formula  symmetry  system  theory  calculated band gap [eV]  expt.
LiNbO3-type magnesium metagermanate  -  -  DFT-r2SCAN  3.58  MgGeO3 (Pbca): optical gap = 5.68 eV (polycrystal, 295 K, diffuse reflectance)
Mg2GaCr3S8  R-3m  -  DFT-HSE06  2.38  -
Li2TiTeO6  Pnn2, #34  -  DFT-r2SCAN  3.01  band gap = 3.67 eV
Ag7CuAu8F32  I422, #97  -  PBE0  2.71  -
Ag3NSeO3  R3c, #161  -  DD-r2SCANH with spin-orbit coupling  2.34  -
molybdenum dinitride  P-6m2, #187  -  an optimally tuned hybrid with spin-orbit coupling  1.16  -
Sc3InS6  I41/amd, #141  -  DFT-HSE06  1.86  -
pyrochlore Y2Hf2O7  Fd-3m  -  GW (G0W0 from r2SCAN)  5.40  -
palladium phosphide sulfide  P1, #1  treated as non-magnetic  HSE06+D3  0.30  PdPS (Pbcn): optical gap = 1.38 eV (single crystal, 298 K, optical transmission)
AuSc7B24O48  C2, #5  -  DFT-HSE06  3.06  -
FeCo4Ga5  P4/mmm, #123  -  DFT-r2SCAN  0.00  -
Zn2AlO2N  Cmc21, #36  -  r2SCAN+rVV10  2.09  -
CsNbN2  Fd-3m, #227  -  DD-r2SCANH with spin-orbit coupling  2.89  -
laitakarite (Bi4Se3)  -  -  HSE06 with spin-orbit coupling  0.00  -
beta-dibarium titanate  -  -  DFT-HSE06  5.74  -
CsTaI6  C2/c, #15  -  DFT-HSE06  1.65  -